| compound | symmetry | system | measured | functional | remark | result |
|---|---|---|---|---|---|---|
| stibiocolumbite (NbO4Sb) | - | under biaxial strain of -1% in the (001) plane | unstrained NbO4Sb (Pna21): volume 13.47 Å³/atom (diffraction) | r²SCAN | - | atomic volume 13.4 Å^3/atom |
| PbSi9 | I-4m2 | - | - | GGA-PBEsol | doubtful | average DOS within approximately ±0.2 eV of the Fermi level 0.083 states/eV per atom |
| In2SeTe | R3m | - | - | r²SCAN+D3(BJ) | - | harmonic mean of the directional hole effective masses 0.199 m0; Voigt–Reuss–Hill shear modulus 14.06 GPa; aggregate Young's modulus Y (VRH) 35.27 GPa; stiffness matrix element C11 62.53 GPa; stiffness matrix element C12 19.14 GPa |
| BaO6SrZr2 | I-42m | - | - | HSE06@PBE | - | computed band gap 5.44 eV |
| As2S3 | - | 2D slab | - | r²SCAN | - | CBM depth below vacuum 3.64 eV |
| NiSi2 | Fm-3m | +2% biaxial strain in the (110) plane | - | MACE-MPA-0 (machine-learned potential) | - | total energy per atom referenced to zero strain 6.834 meV per atom; average in-plane stress (tensile positive) 3.912 GPa |
| CuMgO4Zn2 | Cm | - | - | GGA-PBE | - | ⟨d_NN⟩ (Cu site, 4-fold coordination) 2.003 Å |
| InK2Tl | F-43m | - | - | GGA-PBE | - | density ρ 4.779 g cm⁻³; average nearest-neighbor distance 3.553 Å; lattice parameter a 8.205 Å; ⟨d_NN⟩ (K site, 8-fold coordination) 3.553 Å |
| Ga4InN5 | R3m | - | - | LDA | - | lattice parameter a 3.217 Å; length of lattice vector c 39.70 Å; density ρ 6.493 g cm⁻³; average nearest-neighbor distance 1.939 Å; min. In–1NN distance 2.063 Å; maximum distance from In to its first-shell neighbors 2.148 Å |
| Ru | - | - | volume 13.57 Å³/atom (diffraction) | rSCAN | - | atomic volume 13.5 Å^3/atom |
| CMo3N5Zr3 | P3m1 | - | - | AM05 | - | average DOS within approximately ±0.4 eV of the Fermi level 0.537 states/eV per atom |
| SeTeZn2 | R3m | - | ZnSe0.5Te0.5 (alloy, F-43m): band gap 2.12 eV | GGA-PBE | - | computed smallest direct gap 0.608 eV |
| CdMnSeTe | R3m | under uniaxial strain of +1% in the [0001] direction | - | LDA | not the ground state; doubtful: the gap is so narrow that the bands may be inverted | CBM effective mass 0.68 m0 |
| Al2GaN6Y3 | P3m1 | - | - | HSE06@PBE | - | computed smallest direct gap 2.765 eV |
| CdO4Sn3 | P4mm | at the lattice parameters of MgSn3O4 | - | HSE06@PBE | - | computed smallest direct gap 1.667 eV |
| Mo3Se5Te | - | 2D slab | - | PBE0@PBE | - | computed smallest direct gap 2.451 eV |
| BaSrHfZrO6 | Pmmm | - | - | MACE-MPA-0 (machine-learned potential) | - | formation energy from the elements -3.44 eV per atom |
| WMo3C4 | P63/mmc | - | - | r²SCAN | - | atomic volume 10.5 Å^3/atom |
| GaN | - | under biaxial strain of +2% in the (0001) plane | unstrained GaN (P63mc): electronic permittivity 5.35; unstrained GaN (wurtzite, P63mc): refractive index 2.5 | GGA-PBEsol | - | lowest optical phonon frequency at Γ (imaginary shown as negative) 140.1 1/cm; direction-averaged optical dielectric constant 6.020; isotropically averaged refractive index n(λ → ∞) 2.454 |
| InN4ScY2 | C2/m | under uniaxial strain of +1.2% in the [001] direction | - | PET-MAD-S 1.6+D3(BJ) (machine-learned potential) | - | total energy per atom referenced to zero strain 1.525 meV per atom; applied uniaxial stress (σ > 0 for tension) 3.086 GPa |
| CaMnF4 | I4/mcm | +1.2% biaxial strain in the (001) plane | - | GGA-PBE | - | lowest optical phonon frequency at Γ (imaginary shown as negative) -73.65 1/cm |
| Cd4SbB3O10 | Cm | - | - | GGA-PBE | - | computed band gap 1.76 eV |
| W3Ge2Si4 | Fmm2 | +2.4% uniaxial strain along [010] | - | GGA-PBEsol | doubtful | average DOS within approximately ±0.2 eV of the Fermi level 0.120 states/eV per atom |
| HfO8Sn2Zr | Pmmm | - | - | GGA-PBE | without LO-TO splitting | top zone-centre optical mode 751 1/cm |
| MoP | P-6m2 | - | highest zone-centre phonon 409 cm⁻¹ (single crystal, Raman at room temperature) | MACE-MPA-0 (machine-learned potential) | without LO-TO splitting | top zone-centre optical mode 229 1/cm |
| F4K2Pd | P4/mmm | - | - | GGA-PBEsol | doubtful | harmonic mean of the directional hole effective masses 1.468 m0 |
| Ga2InN3 | Cm | under uniaxial strain of -2% in the [010] direction | - | PET-MAD-S 1.6 (machine-learned potential) | - | total energy per atom referenced to zero strain 3.682 meV per atom; applied uniaxial stress (σ > 0 for tension) -4.770 GPa |
| GaSb2Sc | R-3m | - | - | GGA-PBEsol | - | formation energy from the elements -0.32 eV per atom |
| HfO9Sr3Ti2 | P4/mmm | - | - | GGA-PBEsol | - | computed smallest direct gap 2.059 eV |
| HgInLi2 | Fm-3m | at 2 GPa | - | LDA | doubtful | Fermi velocity averaged over the Fermi surface 13.23 10⁵ m/s |
| MoSe4W | P-6m2 | under biaxial strain of -1% in the (0001) plane | Mo0.5W0.5Se2 (monolayer, P63/mmc): optical gap 1.65 eV (monolayer, 12 K, photoluminescence) | HSE06@PBE | - | computed band gap 1.36 eV |
| baddeleyite-type O2Ti | - | - | O2Ti (rutile, P42/mnm): formation enthalpy -944 kJ/mol (298 K) | GGA-PBE | - | formation energy from the elements -3.01 eV per atom |